compound	symmetry	system	experimental value	functional	remark	highest Γ-point phonon frequency [1/cm]
L10 IrNb	-	-	-	HSE12s	without LO-TO splitting	213
Ga5PAs3Sb	Imm2	-	-	PET-MAD-S 1.6+D3(BJ) (machine-learned potential)	without LO-TO splitting	350
CdMgSe2	Pmn21	-	-	hybrid DFT (HSE06)	without LO-TO splitting	278
ZnSnS2	P63mc	-	-	r2SCAN+rVV10	without LO-TO splitting	346
Zr2BiKO6	P4mm	-	-	hybrid DFT (HSE06)	without LO-TO splitting	776
WO2Cl2 (tungstyl chloride)	Pmc21	-	-	r2SCAN+rVV10	without LO-TO splitting	1003
Mo3RuCN	Imm2	-	-	DFT (PBEsol)	without LO-TO splitting	677
BiCuCaTe3	P21/m	-	-	DFT (r2SCAN)	without LO-TO splitting	168
HfBaP2O8	C2/m	-1.5% uniaxial strain along [001]	-	DFT (r2SCAN)	without LO-TO splitting	1202
SrO2 (strontium dioxide)	Cmcm	-1% uniaxial strain along [100]	unstrained SrO2 (I4/mmm): highest zone-centre phonon 865 cm⁻¹ (powder, Raman)	GAM	without LO-TO splitting	831
RuSrP	P4/nmm	-	-	SevenNet-0 (machine-learned potential)	without LO-TO splitting	345
Cd2MgS3	Cmc21	-	-	r2SCAN+D3(BJ)	without LO-TO splitting	352